Simulation summary

Mo$_{4}$Sc$_{3}$ in #139 was studied in AM05 (remark: doubtful: it includes the strain energy of another functional's geometry), where its enthalpy of formation equals 0.03 eV per atom.

Within HSE06, Mo$_{8}$Ta in #139 (remark: doubtful: it includes the strain energy of another functional's geometry) is found to have an enthalpy of formation of -0.06 eV per atom.

Within LDA, AlInTe$_{3}$ in #14 (remark: doubtful: it includes the strain energy of another functional's geometry) is found to have an enthalpy of formation of -0.28 eV per atom.

ReMoVSe5Te in Cm was studied in rev-vdW-DF2, where its enthalpy of formation equals -0.52 eV per atom.

CaSr$_{3}$S$_{4}$ in #65 was studied in LDA (remark: doubtful: it includes the strain energy of another functional's geometry), where its enthalpy of formation equals -2.30 eV per atom.

Ca$_{8}$Sr$_{4}$Ba in #12 was studied in OFR2 (remark: doubtful: it includes the strain energy of another functional's geometry), where its enthalpy of formation equals 0.02 eV per atom.

Within LDA, NiRuWSi$_{3}$ in #160 (remark: doubtful: it includes the strain energy of another functional's geometry) is found to have an enthalpy of formation of -0.21 eV per atom.

Within r2SCAN+rVV10, Au$_{3}$Ba$_{4}$ in #166 is found to have an enthalpy of formation of -0.65 eV per atom.

Co$_{2}$MnGe in #123 was studied in AM05 (remark: doubtful: it includes the strain energy of another functional's geometry), where its enthalpy of formation equals -0.22 eV per atom. Experimentally, Co2MnGe (Fm-3m) has a formation enthalpy of -127 kJ/mol (give or take 0.031, at 298 K, by direct synthesis calorimetry).

InRh$_{2}$La$_{2}$ in #64 was studied in SOGGA (remark: doubtful: it includes the strain energy of another functional's geometry), where its enthalpy of formation equals -0.62 eV per atom.

Within HSE06, CuIr$_{2}$Nb in #139 is found to have an enthalpy of formation of -0.48 eV per atom.

Au$_{2}$SrBa$_{4}$O$_{8}$ in #139 was studied in PBEsol, where its enthalpy of formation equals -1.97 eV per atom.

CuAg3In4Te8 in Cm was studied in PBEsol, where its enthalpy of formation equals -0.17 eV per atom.

Within MS2, ramsdellite titanium dioxide (remark: doubtful: it includes the strain energy of another functional's geometry) is found to have an enthalpy of formation of -3.20 eV per atom. In experiments on TiO2 (phase not stated), the formation enthalpy is -939.7 kJ/mol (298.15 K).

Within PBEsol+D3, GaAl$_{3}$Ag$_{4}$S$_{8}$ in #5 (remark: doubtful: it includes the strain energy of another functional's geometry) is found to have an enthalpy of formation of -0.83 eV per atom.

Within HSE06, rhombohedral LaGaO3 in R-3c (remark: doubtful: it includes the strain energy of another functional's geometry) is found to have an enthalpy of formation of -2.80 eV per atom.

Within LDA, Zn4InPbSi2As8 in Amm2 (remark: doubtful: it includes the strain energy of another functional's geometry) is found to have an enthalpy of formation of -0.10 eV per atom.

α-zinc phosphide was studied in r2SCAN+SOC, where its enthalpy of formation equals -0.27 eV per atom. Experimentally, it has a formation enthalpy of -39.5 kcal/mol (tetragonal, 298 K, from red phosphorus).

Ga$_{3}$Al$_{2}$InSe$_{5}$S in #8 was studied in PET-OMAD-S+D3(BJ) (machine-learned potential), where its enthalpy of formation equals -0.57 eV per atom.

Within r2SCAN-L, Ga2SnTe in I-42d is found to have an enthalpy of formation of -0.18 eV per atom.

CdBa$_{2}$AsP in #46 was studied in r2SCAN, where its enthalpy of formation equals -1.08 eV per atom.

HfTi4C5 in I4/mmm was studied in optB88-vdW (remark: doubtful: it includes the strain energy of another functional's geometry), where its enthalpy of formation equals -1.01 eV per atom.

Cd4Sn3GeAs8 in C2 was studied in optB86b-vdW (remark: doubtful: it includes the strain energy of another functional's geometry), where its enthalpy of formation equals -0.07 eV per atom.

Within r2SCAN, Cu$_{3}$AuPd$_{2}$ in #123 is found to have an enthalpy of formation of -0.13 eV per atom.

Within r2SCAN, In$_{2}$HgCu$_{2}$S$_{5}$ in #8 is found to have an enthalpy of formation of -0.57 eV per atom.

Zn$_{6}$CuRuCa$_{2}$ in #12 was studied in HSE06 (remark: doubtful: it includes the strain energy of another functional's geometry), where its enthalpy of formation equals -0.12 eV per atom.

Within r2SCAN, BiSnAg$_{8}$Ba$_{4}$As$_{6}$ in #121 is found to have an enthalpy of formation of -0.55 eV per atom.

NaSnF2Br in P21/m was studied in LDA (remark: doubtful: it includes the strain energy of another functional's geometry), where its enthalpy of formation equals -2.20 eV per atom.

spinel Rh$_{2}$FeS$_{4}$ was studied in MS2 (remark: doubtful: it includes the strain energy of another functional's geometry), where its enthalpy of formation equals -0.37 eV per atom.

Within MACE-MPA-0 (machine-learned potential), Ir$_{2}$Ba$_{4}$O$_{9}$ in #164 is found to have an enthalpy of formation of -1.98 eV per atom.

Within PBEsol, Hg$_{4}$Zn$_{3}$STe$_{6}$ in #8 is found to have an enthalpy of formation of -0.27 eV per atom.

Within rMS-RPBEl, Mn$_{8}$WMoV$_{6}$ in #69 (remark: doubtful: it includes the strain energy of another functional's geometry) is found to have an enthalpy of formation of -0.20 eV per atom.